HSE06 run on zavaritskite (BiOF) [P4/nmm] finished: calculated minimum direct energy gap = 4.52 eV, calculated Eg (with SOC) = 4.06 eV, theoretical density = 9.29 g/cm3, E_compound − E_competing phases = 7 meV atom⁻¹ [measured: band gap 3.64 eV, optical gap 3.67 eV (from a Tauc plot for an indirect gap, at an unstated temperature, by diffuse reflectance, on a powder), density 9.1 g/cm³ (E0_1 type)]